compound  space group  case  experimental value  method  remark  result
InO₆ScY₂  R3, no. 146  -  -  DFT-PBEsol  -  electron effective mass m* 0.47 mₑ
AlBrCuP  -  two-dimensional crystal, strained -0.5% along both in-plane axes  -  DFT (LDA)  doubtful  workfunction 4.7 eV
ZrSSe  P3m1  -  ZrSSe (P-3m1): band gap = 1.46 eV (single crystal, n-type, approximate)  PBE+D3(BJ)  -  computed electronic band gap 0.4 eV
beta-F₂Pb  -  shear strain of +3% between the [110] and [001] directions  -  DFT-PBE  -  mean nearest-neighbor separation 2.576 Å; shortest F–X distance (X in the first shell) 2.576 Å; maximum distance from F to its first-shell neighbors 2.623 Å
NbP  Fm-3m  -  NbP (I41md): bulk modulus = 207 GPa (synchrotron XRD in a diamond anvil cell)  DFT-r2SCAN  -  K0 177 GPa
10H-CSi  P3m1, no. 156  uniaxial [1-100] strain of +3.6%  unstrained CSi (3C, F-43m): smallest direct gap = 6.0 eV (298 K)  TPSS  -  computed direct band gap 3.101 eV
CoFe₂O₄  Fd-3m, no. 227  -  formation enthalpy = -1087.4 kJ/mol (298 K)  RPBE  doubtful: it includes the strain energy of another functional's geometry  formation enthalpy -0.9 eV/atom
NaLaHf2O6  I-42m  at 4 GPa  -  DFT-PBEsol  -  unit-cell edge length a 5.584 Å; lattice parameter c 8.190 Å; crystallographic density Dx 7.996 g/cc; mean nearest-neighbor separation 2.139 Å; avg. NN distance at the Hf site (6 neighbors) 2.048 Å
CuAu-ordered GaP₀.₅As₀.₅  -  (100) in-plane biaxial strain of -1%  -  PET-OMAD-S (machine-learned potential)  -  strain-induced change in total energy 2.022 meV per atom; mean in-plane stress (negative in compression) -1.517 GPa
RhNiCu  I4mm  -  -  DFT-PBE  -  magnetic moment 0.4 Bohr magnetons per atom
CFe₄Hf₂Sn  P4/mmm, no. 123  -  -  DFT-PBEsol  -  V/N 13 Å³ per atom
Al₂B₃GaN₆  Cm, no. 8  uniaxial [010] strain of -0.75%  -  PBE0@PBE  -  computed electronic band gap 3.5 eV
HfN₃Zr₂  C2/m, no. 12  -  -  DFT-r2SCAN  -  V/N 12 Å³ per atom
Se₂Zr  P-3m1, no. 164  -  density = 5.48 g/cm³ (hexagonal), a = 3.774 Å (CdI2 type)  PBE+D3(BJ)  -  crystallographic density Dx 5.672 g/cc; mean nearest-neighbor separation 2.686 Å; unit-cell edge length a 3.737 Å; lattice parameter c 6.032 Å; avg. NN distance at the Se site (3 neighbors) 2.686 Å
MoP  P-6m2  -3% biaxial strain in the (10-10) plane, other dimensions held  -  vdW-DF-cx  -  lowest ω_opt(Γ) (< 0 if imaginary) 450.2 cm⁻¹
Co₂Ho₂Mg  Cmmm, no. 65  -  -  DFT-PBE  4f levels left out  computed lowest unoccupied minus highest occupied band energy on the Brillouin-zone sampling grid (can exceed the band gap, 0 if smaller than 0.1 eV) 0.00 eV
Pt2Bi3Sb  P21  -  -  DFT-PBE  doubtful: it includes the strain energy of another functional's geometry  formation enthalpy -0.3 eV/atom
BiIn  Fm-3m, no. 225  -  -  DFT (LDA)  without LO-TO splitting  ω_max(Γ) 101 cm⁻¹
ordered Ta₀.₅Nb₀.₅C  Pmm2, no. 25  -  -  MACE-MPA-0 (machine-learned potential)  -  lowest ω_opt(Γ) (< 0 if imaginary) 84.99 cm⁻¹
CSiSn₂  P3m1, no. 156  uniaxial [0001] strain of -1.2%  -  DFT-PBEsol  -  V/N 21 Å³ per atom
BaSnF6  R-3  -  -  revPBE  doubtful  harmonic mean of the directional hole effective masses 6.932 mₑ
C₄Lu₄Ni₁₃  Cmmm, no. 65  -  -  DFT-PBE  -  unit-cell edge length a 11.63 Å; lattice constant b 11.90 Å; lattice parameter c 3.807 Å
Ag₂FeO₂  R-3m, no. 166  -  -  PET-OMat-S (machine-learned potential)  doubtful: it relaxed to a cell whose proportions differ from the given one's by over 8%  single-crystal elastic constant C11 201.9 GPa; single-crystal elastic constant C12 46.27 GPa; single-crystal elastic constant C13 38.20 GPa; single-crystal elastic constant C33 166.1 GPa; single-crystal elastic constant C44 -5.35 GPa
PdCo2Si3  P4mm  -  -  DFT (LDA)  -  V/N 12 Å³ per atom
ordered SrZr₀.₅Ti₀.₅O₃  Fm-3m, no. 225  constrained to the Ba₂ZrTiO₆ lattice  -  DFT-HSE06  -  computed direct band gap 3.854 eV
BaFe₂LaO₆  R32, no. 155  -  -  DFT-HSE06  -  largest single-site spin moment (m_max) 3.749 Bohr magnetons
tetragonal HfO₂  -  -  HfO2 (monoclinic, P21/c): smallest direct gap = 5.61 eV (powder, 300 K, diffuse reflectance)  DFT (LDA)  -  computed direct band gap 4.604 eV
PbPdRuZn  P4mm, no. 99  -  -  r²SCAN+rVV10  -  computed electronic band gap 0.0 eV
CCdO₃  Pnma, no. 62  -  -  rSCAN  -  computed direct band gap 2.888 eV
ordered GaSe₀.₅S₀.₅  P3m1, no. 156  uniaxial [1-100] strain of -1%  -  HSE06@PBE  -  computed direct band gap 1.974 eV
GaGe₂InTe₅  P3m1, no. 156  -  -  DFT (LDA)  -  V/N 26 Å³ per atom
ordered ZrS₁.₂₅Se₀.₇₅  -  two-dimensional crystal, strained +0.8% along both in-plane axes  -  GFN1-xTB (tight binding)  -  strain-induced change in total energy 1.075 meV per atom; average in-plane stress σ2D (+ tensile, − compressive) 0.502 N/m